Computed values

ZrTi4N5 in I4/m
functional: GFN1-xTB (tight binding)
modulus of rigidity (Hill average): 111.7 GPa
Young's modulus E in the Hill approximation: 288.4 GPa
elastic tensor component C11: 387.1 GPa
elastic tensor component C12: 153.7 GPa
elastic tensor component C13: 148.8 GPa
elastic tensor component C33: 394.0 GPa

B20 CoSi in P213
functional: LDA
modulus of rigidity (Hill average): 135.3 GPa
Young's modulus E in the Hill approximation: 344.5 GPa
elastic tensor component C11: 428.4 GPa
elastic tensor component C12: 165.7 GPa
elastic tensor component C44: 138.0 GPa
ν_VRH: 0.273
experiment: C11 = 354.3 GPa (single crystal, 6.5 K, sound velocities), C12 = 133.2 GPa (single crystal, 6.5 K, sound velocities), C44 = 115.9 GPa (single crystal, 300 K)

CdMg7 in P-6m2
functional: PET-OMat-S (machine-learned potential)
modulus of rigidity (Hill average): 19.80 GPa
Young's modulus E in the Hill approximation: 49.90 GPa
elastic tensor component C11: 62.89 GPa
elastic tensor component C12: 22.33 GPa
elastic tensor component C13: 20.68 GPa
elastic tensor component C33: 59.41 GPa

pyrochlore AgTaO3
functional: PET-MAD-S 1.6+D3(BJ) (machine-learned potential)
modulus of rigidity (Hill average): 62.61 GPa
Young's modulus E in the Hill approximation: 161.6 GPa
elastic tensor component C11: 198.2 GPa
elastic tensor component C12: 94.06 GPa
elastic tensor component C44: 70.81 GPa
ν_VRH: 0.291

InGa2P2As in Imm2
functional: PET-MAD-S 1.6 (machine-learned potential)
modulus of rigidity (Hill average): 39.84 GPa
Young's modulus E in the Hill approximation: 100.2 GPa

RuV3O8 in Pmmm
functional: PET-OMat-S (machine-learned potential)
remark: doubtful: it relaxed to a cell whose proportions differ from the given one's by over 8%
modulus of rigidity (Hill average): 103.2 GPa
Young's modulus E in the Hill approximation: 268.8 GPa
ν_VRH: 0.303
aggregate compressional wave velocity V_P: 8.491 km s⁻¹
transverse sound velocity v_t of the polycrystalline aggregate: 4.516 km s⁻¹
Debye temperature from elastic wave velocities: 687.2 K

In4Se3S in Cm
functional: PET-OMat-S+D3(BJ) (machine-learned potential)
modulus of rigidity (Hill average): 15.79 GPa
Young's modulus E in the Hill approximation: 39.79 GPa
ν_VRH: 0.260

YNbO4 in Cmmm
functional: SevenNet-0 (machine-learned potential)
modulus of rigidity (Hill average): 56.11 GPa
Young's modulus E in the Hill approximation: 150.3 GPa
ν_VRH: 0.339
aggregate compressional wave velocity V_P: 6.852 km s⁻¹
transverse sound velocity v_t of the polycrystalline aggregate: 3.379 km s⁻¹
Debye temperature from elastic wave velocities: 470.4 K

BN in P-6m2
functional: GFN1-xTB (tight binding)
modulus of rigidity (Hill average): 78.61 GPa
Young's modulus E in the Hill approximation: 195.0 GPa
elastic tensor component C11: 837.3 GPa
elastic tensor component C12: 238.8 GPa
elastic tensor component C13: 0.90 GPa
experiment: BN (cubic, F-43m): shear modulus = 409 GPa; BN (hexagonal, P63/mmc): Young's modulus = 85.5 GPa (ceramic, 298 K, hot-pressed, parallel to pressing direction)

ZrVSi2 in Pmmm
functional: PET-MAD-S 1.6 (machine-learned potential)
modulus of rigidity (Hill average): 61.80 GPa
Young's modulus E in the Hill approximation: 159.9 GPa
ν_VRH: 0.294
aggregate compressional wave velocity V_P: 6.321 km s⁻¹
transverse sound velocity v_t of the polycrystalline aggregate: 3.415 km s⁻¹
Debye temperature from elastic wave velocities: 454.8 K

wurtzite LaN
functional: GGA-PBEsol
modulus of rigidity (Hill average): 19.85 GPa
Young's modulus E in the Hill approximation: 55.53 GPa
elastic tensor component C11: 132.2 GPa
elastic tensor component C12: 105.4 GPa
elastic tensor component C13: 82.26 GPa

vacancy-ordered double perovskite Rb2SnCl6
functional: PBEsol+D3(BJ)
modulus of rigidity (Hill average): 10.42 GPa
Young's modulus E in the Hill approximation: 26.52 GPa
elastic tensor component C11: 28.70 GPa
elastic tensor component C12: 14.84 GPa
elastic tensor component C44: 13.69 GPa

Hf2ZrTiN4 in R3m
functional: SevenNet-0 (machine-learned potential)
modulus of rigidity (Hill average): 102.1 GPa
Young's modulus E in the Hill approximation: 272.1 GPa
elastic tensor component C11: 409.8 GPa
elastic tensor component C12: 203.2 GPa
elastic tensor component C13: 220.2 GPa
elastic tensor component C33: 344.5 GPa

SnPb3TeSe3 in Cm
functional: GGA-PBEsol
modulus of rigidity (Hill average): 24.04 GPa
Young's modulus E in the Hill approximation: 60.68 GPa
ν_VRH: 0.262
aggregate compressional wave velocity V_P: 3.142 km s⁻¹
transverse sound velocity v_t of the polycrystalline aggregate: 1.784 km s⁻¹
Debye temperature from elastic wave velocities: 189.3 K

Hf2Ti2C3N in R3m
functional: PET-OMAD-S (machine-learned potential)
modulus of rigidity (Hill average): 175.2 GPa
Young's modulus E in the Hill approximation: 422.2 GPa
elastic tensor component C11: 466.7 GPa
elastic tensor component C12: 119.9 GPa
elastic tensor component C13: 131.9 GPa
elastic tensor component C33: 444.0 GPa

Al2PAs in R3m
functional: GGA-PBE
modulus of rigidity (Hill average): 43.11 GPa
Young's modulus E in the Hill approximation: 108.5 GPa
elastic tensor component C11: 140.0 GPa
elastic tensor component C12: 46.20 GPa
elastic tensor component C13: 37.54 GPa

VTaC2 in P4/mmm
functional: SevenNet-l3i5 (machine-learned potential)
modulus of rigidity (Hill average): 152.2 GPa
Young's modulus E in the Hill approximation: 393.8 GPa
elastic tensor component C11: 510.7 GPa
elastic tensor component C12: 256.8 GPa
elastic tensor component C13: 161.3 GPa
elastic tensor component C33: 691.0 GPa

InAlAsSb in Pmm2
functional: GGA-PBE
modulus of rigidity (Hill average): 26.42 GPa
Young's modulus E in the Hill approximation: 66.99 GPa

TaSbO5 in P2/m
functional: MACE-MPA-0 (machine-learned potential)
modulus of rigidity (Hill average): 96.50 GPa
Young's modulus E in the Hill approximation: 244.8 GPa

NbTiMo2Si8 in Pm
functional: PET-OMAD-S (machine-learned potential)
modulus of rigidity (Hill average): 86.14 GPa
Young's modulus E in the Hill approximation: 219.4 GPa
ν_VRH: 0.274
aggregate compressional wave velocity V_P: 7.054 km s⁻¹
transverse sound velocity v_t of the polycrystalline aggregate: 3.937 km s⁻¹
Debye temperature from elastic wave velocities: 543.0 K

Mg4SnSiO8 in F-43m
functional: GGA-PBEsol
modulus of rigidity (Hill average): 81.35 GPa
Young's modulus E in the Hill approximation: 208.7 GPa
elastic tensor component C11: 245.0 GPa
elastic tensor component C12: 117.8 GPa
elastic tensor component C44: 95.94 GPa

HfSiC2 in R3m
functional: PET-OMat-S (machine-learned potential)
modulus of rigidity (Hill average): 53.35 GPa
Young's modulus E in the Hill approximation: 144.0 GPa
elastic tensor component C11: 272.7 GPa
elastic tensor component C12: 85.85 GPa
elastic tensor component C13: 95.72 GPa
elastic tensor component C33: 343.9 GPa

Fe2CoMn in P2/m
functional: PET-OMat-S (machine-learned potential)
modulus of rigidity (Hill average): 79.73 GPa
Young's modulus E in the Hill approximation: 203.2 GPa
ν_VRH: 0.274
aggregate compressional wave velocity V_P: 5.567 km s⁻¹
transverse sound velocity v_t of the polycrystalline aggregate: 3.106 km s⁻¹
Debye temperature from elastic wave velocities: 458.4 K

InGaSe2 in R3m
functional: LDA
modulus of rigidity (Hill average): 18.03 GPa
Young's modulus E in the Hill approximation: 45.18 GPa
elastic tensor component C11: 84.78 GPa
elastic tensor component C12: 25.04 GPa
elastic tensor component C13: 13.31 GPa

niningerite (MgS)
functional: PET-OMat-S (machine-learned potential)
modulus of rigidity (Hill average): 51.28 GPa
Young's modulus E in the Hill approximation: 124.1 GPa
elastic tensor component C11: 135.7 GPa
elastic tensor component C12: 39.05 GPa
elastic tensor component C44: 53.35 GPa
ν_VRH: 0.210

galena (PbS) in Fm-3m
functional: MS2
modulus of rigidity (Hill average): 33.06 GPa
Young's modulus E in the Hill approximation: 84.14 GPa
elastic tensor component C11: 150.7 GPa
elastic tensor component C12: 17.18 GPa
elastic tensor component C44: 19.79 GPa
experiment: shear modulus = 32.6 GPa (galena), Young's modulus = 70.4 GPa (ultrasonic pulse echo), C11 = 127 GPa (rock salt, 300 K), C12 = 29.8 GPa (galena, single crystal, 298 K), C44 = 25 GPa (galena, single crystal, 298 K)

In3PAs2 in P3m1
functional: MACE-MPA-0 (machine-learned potential)
modulus of rigidity (Hill average): 22.88 GPa
Young's modulus E in the Hill approximation: 60.64 GPa
elastic tensor component C11: 95.05 GPa
elastic tensor component C12: 42.33 GPa
elastic tensor component C13: 35.80 GPa
elastic tensor component C33: 102.2 GPa

Mg5Zn3SSe7 in R3m
functional: PET-OMat-S (machine-learned potential)
modulus of rigidity (Hill average): 19.31 GPa
Young's modulus E in the Hill approximation: 51.22 GPa
elastic tensor component C11: 80.35 GPa
elastic tensor component C12: 35.72 GPa
elastic tensor component C13: 30.41 GPa
elastic tensor component C33: 88.96 GPa

In2GaAlS6 in P-6m2
functional: GGA-PBE
modulus of rigidity (Hill average): 29.08 GPa
Young's modulus E in the Hill approximation: 77.17 GPa
elastic tensor component C11: 107.8 GPa
elastic tensor component C12: 72.79 GPa
elastic tensor component C13: 42.46 GPa

TaNb2BiO10 in P-4
functional: PET-OMat-S+D3(BJ) (machine-learned potential)
modulus of rigidity (Hill average): 28.49 GPa
Young's modulus E in the Hill approximation: 70.33 GPa
elastic tensor component C11: 73.36 GPa
elastic tensor component C12: 25.55 GPa
elastic tensor component C13: 24.27 GPa
elastic tensor component C33: 106.6 GPa

Al3P2As in P3m1
functional: GFN1-xTB (tight binding)
modulus of rigidity (Hill average): 34.43 GPa
Young's modulus E in the Hill approximation: 88.65 GPa
elastic tensor component C11: 123.4 GPa
elastic tensor component C12: 46.53 GPa
elastic tensor component C13: 38.42 GPa
elastic tensor component C33: 131.4 GPa

Mg5Cd3S8 in P222
functional: PET-MAD-S 1.6 (machine-learned potential)
modulus of rigidity (Hill average): 18.88 GPa
Young's modulus E in the Hill approximation: 51.24 GPa
E − E(P-4 ordering): 0.928 meV atom⁻¹